Crystal	Symmetry	System	Theory	Remark	Result	experiment
Sc3InN4	R-3m	(11-20) slab, 4.8 Å film	PET-MAD-S 1.6 (machine-learned potential)	-	surface energy 2.91 J/m2	-
K2TaNbO6	P4/mmm	neutral Ta vacancy, 40-atom cell	PBEsol	-	mean outward shift of the defect site's first shell of neighbours 0.122 Å; largest shift of a host atom 0.169 Å	-
InAlPAs	R3m	neutral antisite arsenic on the indium sublattice, 28-atom cell, from the pure elements	PBEsol	-	formation energy 1.74 eV	-
HfTiO4	Pmma	(100) slab, 7.8 Å film	HSE06	-	ionization potential 7.83 eV	-
pyrite-type NiS2	Pa-3	(110) slab, 5.9 Å film	PBEsol	-	surface energy 0.74 J/m2	-
Cd2MgHgS2Te2	Cm	-	r2SCAN+D4	doubtful: it includes the strain energy of another functional's geometry	formation energy -0.69 eV/atom	-
Ga2TeSe	R3m	free-standing 2D crystal, 1 layer	HSE06@PBE	-	calculated band gap 1.89 eV	GaTe0.5Se0.5 (alloy, monoclinic, C2/m): band gap = 1.8 eV (nanostructure, photoluminescence)
InGaAl2Sb4	Pm	-	LDA	-	bulk modulus 54 GPa	-
TiN	P6_3/mmc	nitrogen-site chlorine, 1 in 18	PBEsol	-	lattice constant a 2.932 Å; lattice constant c 5.143 Å; mean distance from the doped site to its 6 nearest neighbours 2.286 Å; change in volume per atom 3.038 %	-
TiPtSi2	Pmn2_1	-	PBE+rVV10L	-	calculated band gap 0.00 eV	-
WSi2	-	(0001)-oriented film, about 9 Å thick, with Cu for the outermost Si	PBE	-	mean distance to the nearest neighbour 2.520 Å; height between the outermost atoms 6.875 Å; distance from a replaced site to the nearest atom of the rest of the film 2.655 Å	-
Ca2Sn2SiGeO10	C2	-	LDA	-	electron effective mass 0.38 m_e	-